| formula | space group | system | measured | method | V/N [A^3/atom] |
|---|---|---|---|---|---|
| cesium magnesium chloride (Cs₂MgCl₄) | I4/mmm | - | Cs2MgCl4 (Pnma): volume 34.72 Å³/atom (diffraction) | r²SCAN | 31.6 |
| ordered Mg₀.₅Cd₀.₅SiAs₂ | I4̄ | - | - | HSE | 23.7 |
| magnesium nickel oxide (Mg₁₀Ni₃O₁₆) | C2/m | ISPIN = 1 | - | HSE | 9.8 |
| Si₃As₂O₉ | I4̄3m | - | - | r²SCAN | 12.9 |
| Li₁₁AuZr₄Nb₄Te₈O₄₈ | P1 | - | - | r²SCANh | 11.1 |
| ordered GaSb₀.₂₅As₀.₅P₀.₂₅ | Pmn2₁ | - | - | r²SCAN+rVV10 | 23.2 |
| ordered Mg₀.₅Cd₀.₅BeTe₂ | I4̄ | - | - | r²SCAN+rVV10 | 27.6 |
| CoAsP | Pbca | - | - | r²SCAN | 14.0 |
| vanadium oxide (V₂O₅) | Pnma | - | V2O5 (Pmmn): volume 12.91 Å³/atom (diffraction) | HSE | 15.3 |
| Re₅RuAl₇ intermetallic | P4/nmm | - | - | GGA-PBEsol | 13.9 |
| potassium sodium bismuth oxide (KNa₂BiO₄) | P2/c | - | - | r²SCAN+rVV10 | 14.0 |
| cesium scandium zirconium nitride (CsSc₃Zr₂N₆) | P3̄m1 | - | - | GGA-PBEsol | 13.1 |
| RbCr2Te4 | R-3m | - | - | r²SCAN+D4 | 28.6 |
| lanthanum uranium oxide (La₂UO₆) | Fddd | - | - | HSE | 14.2 |
| C15 LuRh2 | Fd-3m | - | volume 16.99 Å³/atom (diffraction) | r²SCAN | 17.0 |
| Y₉Co₈Al₇ intermetallic | Pm | - | - | r²SCAN | 19.0 |
| V2CuGa4 | P4/mbm | - | - | r²SCAN | 15.2 |
| gallium tantalum selenide (GaTa₄Se₉) | P3m1 | - | - | r²SCAN+rVV10 | 29.5 |
| barium lead tungsten oxide (Ba₂PbWO₆) | C2/m | - | - | HSEsol | 15.6 |
| strontium lead vanadium oxide (SrPbV₂O₈) | C2/c | - | - | r²SCAN+U | 15.4 |
| stannite Cu₂CdSiTe₄ | I4̄2m | - | - | HSEsol | 27.2 |
| Bi12HfO20 | I23 | - | - | r²SCAN | 16.4 |
| copper palladium oxide (CuPdO₂) | Pmna | - | - | r²SCAN | 11.6 |
| NH4RbAg2Cd2I8 | P222 | - | - | r²SCAN+rVV10 | 30.5 |